Calculated properties

Calculations on orthorhombic Al$_{2}$PAs (No. 31) with DFT (PBE) yield a formation energy of -0.55 eV/atom.
With DFT (r2SCAN), we obtain for pyrochlore In$_{2}$Ge$_{2}$O$_{7}$ (+2.4% (001) biaxial strain) a computed E$_{gap}$ of 1.58 eV. In experiments on unstrained In2Ge2O7 (C2/m), the band gap is 4.43 eV.
Calculations on C54 TiSi2 (Fddd) (at 8 GPa) with SevenNet-l3i5 (machine-learned potential) yield a volume per atom of 13.5 Å³ per atom. In the lab, TiSi2 (Fddd) at ambient pressure shows a volume of 14.14 Å³/atom (diffraction).
With PW91, we obtain for cubic TiSnBa$_{2}$O$_{6}$ (No. 225) (remark: doubtful: it includes the strain energy of another functional's geometry) a formation energy of -2.67 eV/atom.